Calculated properties

Crystal & Symmetry & Case & Method & Remark & Result & measured \\
\hline
anti-CdI2-type Ti2O & P-3m1 & - & vdW-DF2 & - & density of states within about 0.2 eV of the Fermi energy 0.378 states/eV per atom; ⟨vF⟩ 3.491 10⁵ m/s & - \\
wurtzite-stannite CdCu2Se4Si & - & +2% uniaxial strain along [100] & HSE & - & longest Si bond length in the first coordination shell 2.298 Å; avg. transverse strain εT -0.643 % & - \\
Fe5Ir & C2/m, monoclinic & - & HSE & - & density of states within about 0.2 eV of the Fermi energy 0.364 states/eV per atom; spin polarization ratio near the Fermi energy -44.34 %; maximum local spin moment 3.208 μ_B & - \\
RbNaTa2O6 & Fm-3m & - & HSE & - & density 7.425 g/cm3; mean nearest-neighbour distance 2.158 Å; a-axis lattice constant 7.972 Å; mean distance between the rubidium site and the 12 closest atoms 2.819 Å & - \\
hexagonal diamond Sn & P6_3/mmc, hexagonal & - & GGA-PBEsol & - & mean atomic volume 34.9 Å³/atom & Sn (I41/amd): volume = 27.06 Å³/atom (298 K, diffraction) \\
ordered RbIn0.5Ga0.5H2 & Amm2, orthorhombic & - & optB88-vdW & - & mean atomic volume 22.1 Å³/atom & - \\
BiGaO3 & Pcca, orthorhombic & +2.4% uniaxial strain along [001] & HSE & - & calculated smallest valence-to-conduction band gap at the same k-point 3.161 eV & - \\
AuCuGaInSeTe3 & P1, triclinic & - & r²SCAN & doubtful: this method may have relaxed the cell to another structure than the given one & calculated electronic band gap 0.26 eV & - \\
AgCuSe4SiZn & I-4, tetragonal & - & LDA & - & calculated smallest valence-to-conduction band gap at the same k-point 0.578 eV & - \\
BiHTe & P-1, triclinic & - & rVV10 & - & mean atomic volume 30.0 Å³/atom & - \\
SSe2Zn3 & I-4m2, tetragonal & +0.8% biaxial strain in the (001) plane & PBEsol+D3 & - & mean atomic volume 20.7 Å³/atom & - \\
Br6CsV & C2/m, monoclinic & - & N12 & - & enthalpy of formation -0.88 eV/atom & - \\
CdN6 & C2, monoclinic & +1.2% uniaxial strain along [100] & r²SCAN & - & a-axis lattice constant 14.10 Å; unit-cell parameter b 5.416 Å; lattice constant c 5.439 Å; density 3.227 g/cm3; mean nearest-neighbour distance 1.317 Å; shortest N–neighbor distance in the first coordination shell 1.145 Å & unstrained CdN6 (Pbca): density = 3.24 g/cm³ \\
Ca5TeSe4 & Immm & at 0.5 GPa & GGA-PBEsol & - & mean atomic volume 26.2 Å³/atom & - \\
AuCuGaLa & R3m, rhombohedral & - & SG4 & - & density of states within about 0.2 eV of the Fermi energy 0.661 states/eV per atom; ⟨vF⟩ 3.971 10⁵ m/s & - \\
AlHKSb & R3m, rhombohedral & +1% biaxial strain in the (0001) plane & r²SCAN & - & strain-induced change in total energy 1.415 meV atom⁻¹; average in-plane stress (tensile positive) 0.851 GPa & - \\